Calculated properties

With GGA-PBEsol, we obtain for AlBNAs (No. 25) a theoretical band gap of 0.0 eV.
With r²SCAN+rVV10, we obtain for CoNi2Al6 (No. 139) a density of states within about 0.2 eV of the Fermi level of 0.518 states/eV per atom.
With GGA-PBE, we obtain for MgSnTa2O8 (No. 38) a volume of 14 Å³/atom.
With LDA, we obtain for TaTi3Si4 (Pmmm) (+0.8% uniaxial strain along [100]) a theoretical band gap of 0.0 eV.
Calculations on Cu3PS4 (copper thiophosphate) (No. 26) with PBE+D3 (remark: doubtful: it includes the strain energy of another functional's geometry) yield an energy of formation of -0.2 eV/atom.
With GGA-PBEsol, we obtain for Ta3SnO6 (No. 193) (remark: doubtful) a density of states within about 0.4 eV of the Fermi level of 0.226 states/eV per atom.
With LDA, we obtain for Al2TaNbN4O2 (P1) a hole mass (harmonic mean over directions) of 2.101 m_e.
With PBE+D3(BJ), we obtain for TiS2 (P-3m1) a volume of 18 Å³/atom. In experiments on it, the volume is 19.14 Å³/atom (diffraction).
With LDA, we obtain for ordered Cd0.5Zn0.5O (No. 156) (+2.25% biaxial strain in the (0001) plane) a volume of 14 Å³/atom.
Calculations on wurtzite cadmium sulfide (No. 186) with optB88-vdW yield a volume of 26 Å³/atom. Measurements on CdS (P63mc) find a volume of 25.12 Å³/atom (diffraction).
Calculations on AuNaTe4 (No. 13) with GGA-PBE yield a mean electron mass of 0.34 m_e.
Calculations on fluorite ceria (+1% uniaxial strain along [110]) with PET-OMat-S (machine-learned potential) (remark: without LO-TO splitting) yield a top optical phonon of 418 cm-1. Measurements on unstrained CeO2 (cubic fluorite, Fm-3m) find a highest zone-centre phonon of 462 cm⁻¹ (powder, Raman spectroscopy).
With GGA-PBEsol, we obtain for ordered Ga0.5Al0.5P (No. 26) a mean electron mass of 0.31 m_e.
Calculations on infinite-layer SrFeO2 (No. 123) (spins ferromagnetic) with optB88-vdW yield an energy of formation of -2.3 eV/atom.
With HSE06@PBE, we obtain for Mg2ZnO3 (No. 156) (-1.6% biaxial strain in the (0001) plane) a theoretical smallest direct gap of 3.841 eV.
With GGA-PBEsol, we obtain for AgCu2AuSn2 (No. 107) a volume of 18 Å³/atom.
Calculations on WMoSe4 (P-6m2) (+1.2% shear strain between [1-100] and [11-20]) with PBE+D3(BJ) yield an energy relative to the unstrained cell of 0.682 meV/atom and a shear stress of 0.924 GPa.
Calculations on ordered Al0.5Ga0.5N (No. 156) with GGA-PBEsol yield an energy of formation of -1.0 eV/atom.
Calculations on beta-molybdenum digermanide (No. 139) (at 3 GPa) with PW91 yield a density of states within about 0.2 eV of the Fermi level of 0.245 states/eV per atom and a mean Fermi velocity of 3.876 10⁵ m/s.
Calculations on La4AgAuCu2Se8 (P2) (-3% uniaxial strain along [010]) with GGA-PBEsol yield a volume of 23 Å³/atom.
Calculations on KWN2F (No. 123) with GGA-PBEsol yield a volume of 13 Å³/atom.
With SCAN, we obtain for ordered Sn0.5Si0.5Se2 (No. 5) a hole mass (harmonic mean over directions) of 1.036 m_e.
Calculations on α-quartz SiO2 (P3221) with GGA-PBEsol yield a volume of 13 Å³/atom. In the lab, it shows a volume of 12.55 Å³/atom (diffraction).
With r²SCAN, we obtain for CoPdSi2 (P21) (+2% biaxial strain in the (100) plane) a volume of 12 Å³/atom.